rhombohedral InGaZnO₄ (R3m), +1.5% biaxial strain in the (0001) plane by DFT (PBE) -> unit-cell edge length a 3.406 angstrom, unit cell dimension c 25.74 angstrom, volumetric mass density 6.046 g/cc, mean nearest-neighbour distance 2.014 angstrom, distance from indium to the closest atom in its first coordination shell 2.228 angstrom, maximum distance from In to its first-shell neighbors 2.235 angstrom [experiment: InGaZnO4 (amorphous): density = 5.9 g/cm³ (film, X-ray reflectivity)]
Se (Pm-3m), started as R-3m by HSEsol -> theoretical band gap 0.0 eV [experiment: Se (grey selenium): band gap = 1.8 eV (300 K)]
rhombohedral Sc₂AlBiO₆ (R3), -1% biaxial strain in the (0001) plane by HSEsol -> theoretical band gap 4.0 eV
cubic SrCd₃F₈ (Pm3̄m), at 2 GPa by HSE06@PBE -> theoretical band gap 5.6 eV
InAl3PAs3 (Pm), -1.6% uniaxial strain along [001] by PET-OMat-S (machine-learned potential) -> mean atomic volume 24 A^3/atom
rock-salt TlCl by WC -> theoretical lowest direct band-gap energy E_dir 2.110 eV [experiment: TlCl (CsCl structure, Pm-3m): smallest direct gap = 3.41 eV (4.2 K, X6+ to X6-)]
rhombohedral Sc₂GaAlO₆ (R3) by r2SCAN meta-GGA (remark: doubtful) -> electron effective mass m* 0.82 mₑ
Mo2Re2ZnAl (Cm), +3.6% biaxial strain in the (100) plane by PET-OMAD-S (machine-learned potential) -> strain energy 27.34 meV/atom, mean in-plane stress σ∥ (positive = tensile) 8.354 GPa
WMoSe4 (Pmma), +2% biaxial strain in the (100) plane, other dimensions held by PBE+D3(BJ) -> mean nearest-neighbour distance 2.542 angstrom, distance from tungsten to the closest atom in its first coordination shell 2.540 angstrom, maximum distance from W to its first-shell neighbors 2.546 angstrom
monoclinic Li₅TaO₅ (C2/m), -0.8% uniaxial strain along [100] by DFT (PBE) -> maximum distance from Ta to its first-shell neighbors 2.016 angstrom, average transverse strain 0.134 %
monoclinic NaOH (P21/m), +1% biaxial strain in the (001) plane by DFT (PBE) (remark: doubtful) -> reciprocal of the direction-averaged inverse hole effective mass 1.417 mₑ
rhombohedral MgZnO₂ (R3m), +2.4% uniaxial strain along [11-20] by GW (G0W0 from PBE) -> theoretical lowest direct band-gap energy E_dir 3.129 eV [experiment: MgZnO2 (alloy, P63mc): band gap = 4.5 eV (film)]